Calculated properties

Compound	Space group	Functional	V/N [Å³ per atom]	lab value
delafossite CuInO2	R-3m	SevenNet-0 (machine-learned potential)	14.2	volume 13.60 Å³/atom (diffraction)